## AgBr (F-43m)
DFT (PBEsol) results
computed E_gap: 0.89 eV
expt.: AgBr (Fm-3m): band gap = 2.5 eV (powder, UV-vis diffuse reflectance)

## NbBSn2 (R3m, #160)
PET-OMat-S (machine-learned potential) results
mean atomic volume: 19.4 A^3/atom

## TiPtSi (F-43m, #216)
PET-OMat-S (machine-learned potential) results
mean atomic volume: 16.6 A^3/atom

## K5PS4Cl2 (Amm2, #38), keeping the Ag5PS4Cl2 lattice
DFT (r2SCAN) results
electron band mass: 0.91 m_0

## ordered Y2In2Al0.5Ga0.5N5 (Pm, #6)
DFT (PBEsol) results
remark: doubtful
reciprocal of the direction-averaged inverse hole effective mass: 0.746 m_0

## AlGa5P6 (Cm, #8), (001) biaxial strain, ε = -2%
PBE0@PBE results
computed minimum direct energy gap: 3.245 eV

## YTaO4 (P-4m2)
DFT (PBE) results
formation energy: -3.03 eV/atom
expt.: YTaO4 (M' monoclinic, P2/c): formation enthalpy = -2067 kJ/mol (powder, 298 K, oxide melt solution calorimetry with literature oxide enthalpies)

## HfTiO4 (Pmma), Pmma order with 0% unlike pairs
DFT (PBEsol) results
mean atomic volume: 18.5 A^3/atom

## BiSbTe3, two-dimensional structure, +1.6% in-plane biaxial strain
DFT (PBEsol) results
ΔE vs. the undeformed cell: 3.364 meV per atom
mean in-plane 2D stress (positive = tensile): 1.129 N/m

## ZnLiP (F-43m, #216), keeping the LiZnAs lattice
MACE-MPA-0 (machine-learned potential) results
wavenumber of the lowest-lying optical phonon at the Brillouin zone centre (negative if imaginary): 174.5 cm^-1

## SnTi2ZrS8 (C2/m, #12), uniaxial [100] strain of +3%
PBE+D3(BJ) results
maximum distance from Zr to its first-shell neighbors: 2.569 Å
mean transverse normal strain: -0.343 %

## half-Heusler PtScSb (F-43m, #216)
DFT (PBE) results
mean atomic volume: 21.8 A^3/atom

## GeSi3C3Sn (Cm, #8), (100) biaxial strain, ε = +0.5%
PET-OMat-S (machine-learned potential) results
ΔE vs. the undeformed cell: 0.769 meV per atom
average in-plane stress (σxx + σyy)/2 (tensile > 0): 1.677 GPa

## ordered Sn0.25Ge0.75Se (R3m, #160)
DFT (PBEsol) results
density ρ: 5.812 g/cc
mean nearest-neighbour distance: 2.689 Å

## LiHF2 (R-3m)
HSE06@PBE results
computed minimum direct energy gap: 10.57 eV

## MnMgBr4, two-dimensional structure
DFT (PBE) results
ionisation energy: 5.87 eV

## Mg3ZnO4 (P3m1)
DFT (r2SCAN) results
electron band mass: 0.34 m_0

## B2 AlTi (Pm-3m, #221)
EAM (force field) results
mean atomic volume: 17.9 A^3/atom

## L12 Ir3Ta
DFT (PBE) results
B0: 327 GPa

## hcp Ni, (11-20) biaxial strain, ε = -2.4%
CHGNet 0.3.0 (machine-learned potential) results
remark: without LO-TO splitting
highest phonon wavenumber at q = 0 (without LO–TO splitting): 323 cm^-1

## Sn3Si5 (P3m1)
DFT (r2SCAN) results
density ρ: 4.074 g/cc
mean nearest-neighbour distance: 2.490 Å
unit cell dimension a: 4.132 Å
c: 13.69 Å
mean distance between the tin site and the 4 closest atoms: 2.575 Å

## CdGeNAs (P3m1, #156)
DFT (LDA) results
remark: doubtful: it includes the strain energy of another functional's geometry
formation energy: 0.09 eV/atom

## TaNbO5 (Pm)
DFT (r2SCAN) results
computed minimum direct energy gap: 2.848 eV

## fluorite-type NbH2 (Fm-3m, #225)
DFT (PBE) results
density of states N(E) averaged over approximately EF ± 0.2 eV: 0.336 states/eV per atom
mean Fermi velocity ⟨vF⟩: 5.378 10⁵ m/s
shear modulus (VRH average): 81.50 GPa
Young's modulus (Voigt–Reuss–Hill average): 212.4 GPa
elastic stiffness constant C11: 274.4 GPa
elastic stiffness constant C12: 132.2 GPa